Calculated properties

- TlTbF4 (P3m1, trigonal): r2SCAN bulk modulus 58 GPa
- Eu3Cu2In9 (Immm, orthorhombic): r2SCAN bulk modulus 49 GPa
- In5Bi3 (I4/mcm, tetragonal): r2SCAN+rVV10 bulk modulus 48 GPa
- Tc2IrN (P-6m2): r2SCAN bulk modulus 367 GPa
- RbTlGa2Te3 (C2/m, monoclinic): r2SCAN+rVV10 bulk modulus 26 GPa
- Cs5KTi2O7 (P-1): r2SCAN bulk modulus 34 GPa
- Mg2IrTcO6 (R3, rhombohedral): r2SCAN bulk modulus 207 GPa
- LBO (P2_1, monoclinic): r2SCAN bulk modulus 172 GPa
- brannerite-type ZnV2O6 (C2/m): r2SCAN+U bulk modulus 62 GPa; vs experiment: bulk modulus = 129 GPa (monoclinic ambient phase, 300 K, high-pressure synchrotron powder XRD)
- ScNb5C6 (P4/mmm, tetragonal): r2SCAN bulk modulus 289 GPa
- NdNi2Si2 (I4/mmm, tetragonal): PBEsol bulk modulus 141 GPa
- Na2MgCrO4 (Pc, monoclinic): r2SCAN+U bulk modulus 72 GPa